PBEsol gives Ga4 In3 Sb7 (P1, #1) a unit-cell parameter a of 4.443 Å, a unit-cell edge length b of 7.691 Å and a lattice constant c of 13.35 Å.
r²SCAN gives a potassium atom occupying a strontium lattice site in Ag2 Mg6 Sr1 (P4/mmm, #123) (sublattice concentration 1/4) an average distance from the dopant site to its 16 nearest neighbors of 3.657 Å and a volume change per atom of 0.496 %.
HSE06 predicts that K3 Nb1 O2 Se2 (Fmm2, #42) has a bulk modulus B of 15 GPa.
HSE12s predicts that Fr1 Lu1 Se2(11-20) (R-3m, #166) (d_slab = 10.3 Å) (remark: doubtful: it includes the strain energy of another functional's geometry) has a surface energy per unit area of 0.46 J m⁻².
rev-vdW-DF2 predicts that a neutral vacant antimony site (4-fold site) in Ag1 La1 Sb2 (P4/nmm, #129) (32-atom cell, chemical potentials of the pure elements) (remark: doubtful: it includes the strain energy of another functional's geometry) has a defect formation enthalpy ΔH_f of 1.92 eV.
HISS gives Ti substituting for Y in YB6 (Pm-3m) (1 in 8) an electronic DOS in a window of about ±0.4 eV centered on the Fermi energy of 0.100 states/eV per atom.
r²SCAN gives Cu1 Ni3(100) (Imm2, #44) (d_slab = 3.7 Å) a total magnetic moment per atom of 0.61 μ_B/atom.
PBEsol gives the (110) surface of NbW3 (Fm-3m) (4.5 Å film) a surface energy per unit area of 3.24 J m⁻².
PBEsol gives a potassium atom occupying a strontium lattice site in Ca2 N4 Sr1 W1 (Pmn2_1, #31) (sublattice concentration 1/4) a ΔE_sub of 3.35 eV.
HISS predicts that Fe1 O4 Se1 (Pmn2_1, #31) (remark: not the ground state) has a calculated E_LUMO − E_HOMO of 4.422 eV and a highest spin moment of any atom of 3.627 μB.
HSE06 predicts that a lead atom occupying an indium lattice site (next to 2 P and 2 Sb) in As1 In5 P2 Sb2 (I-4m2, #119) (sublattice concentration 1/25) has a calculated max. energy gap near E_F of 0.276 eV and a calculated E_LUMO − E_HOMO of 0.000 eV.
BEEF-vdW predicts that HfAl3 (Fmmm) has a volume per atom of 17.3 Å3/atom.
PBEsol gives Mo1 Nb6 Ru1(100) (I4/mmm, #139) (d_slab = 6.8 Å) a surface energy per unit area of 2.71 J m⁻².
r2SCAN+rVV10 predicts that Ru5 W1(10-10) (P-62m, #189) (d_slab = 4.1 Å) has a surface energy per unit area of 3.64 J m⁻².
r²SCAN predicts that W substituting for In in φ-AgIn2 (I4/mcm) (1 in 16) has a ΔE_sub of 3.52 eV.
LDA predicts that Sn substituting for Y in ThSi2-type YSi2 (I41/amd) (1 in 10) has an electronic DOS in a window of about ±0.4 eV centered on the Fermi energy of 0.449 states/eV per atom.
r2SCAN+rVV10 gives an arsenic atom occupying a tellurium lattice site in Pd1 Te1 (R-3m, #166) (sublattice concentration 1/14) a ΔE_sub of 0.51 eV.
HSE06 predicts that Cu5 Sc1 Y4 (P4/mmm, #123) has an electronic DOS in a window of about ±0.2 eV centered on the Fermi energy of 0.509 states/eV per atom.
r2SCAN+D3(BJ)-ATM predicts that wurtzite CdTe (P63mc) has a calculated max. energy gap near E_F of 1.211 eV and a calculated E_LUMO − E_HOMO of 1.211 eV. When CdTe (P63mc) is measured, the band gap is 1.47 eV (film, UV-Vis absorption).
SevenNet-0+D3(BJ) (machine-learned potential) gives Sr2CaIn4O9 (R32) a volume per atom of 14.6 Å3/atom.
vdW-DF-C09 gives a mercury atom occupying a zinc lattice site in Cu2 Sc3 Zn3 (P-62m, #189) (sublattice concentration 1/9) (remark: doubtful: it includes the strain energy of another functional's geometry) a ΔE_sub of -0.55 eV.
r²SCAN gives Hf2FeCo4Ni2 (C2) an electronic DOS in a window of about ±0.4 eV centered on the Fermi energy of 0.859 states/eV per atom, a spin polarization P close to the Fermi level of -47.34 %, a highest spin moment of any atom of 2.556 μB and an E_mix (ref. Hf2FeCo6 and Hf2FeNi6, both C2/m) of 4.023 meV per atom.
r²SCAN predicts that a neutral Co-on-Hf antisite in HfRh2Co (P4/mmm) (32-atom cell) has an electronic DOS in a window of about ±0.4 eV centered on the Fermi energy of 0.662 states/eV per atom, a spin polarization P close to the Fermi level of -41.39 %, a net magnetic moment of the simulation cell (spin only) of 23.33 μB and a highest spin moment of any atom of 2.296 μB.
HSE06 gives a nanosheet of Br6 Ca2 Mn1 (C2/m, #12) (2-layer-thick film) a total magnetic moment per atom of 0.56 μ_B/atom.